Computed values

r²SCAN gives NiCuAl2 in P4/mmm a volume per atom of 12.3 Å³/atom.
Experimentally, unstrained CdTe (F-43m) has a volume of 34.01 Å³/atom (diffraction). r²SCAN predicts that CdTe ([001] axis strained uniaxially by +0.8%) has a volume per atom of 35.3 Å³/atom.
Measurements on RuP2 (Pnnm) find a volume of 14.42 Å³/atom (diffraction). PET-MAD-S 1.6+D3(BJ) (machine-learned potential) gives marcasite-type RuP₂ in Pnnm a volume per atom of 14.3 Å³/atom.
PET-OMAD-S (machine-learned potential) gives Sn₄ZnSe₅ in I4/mmm (P = 1 GPa) a volume per atom of 24.5 Å³/atom.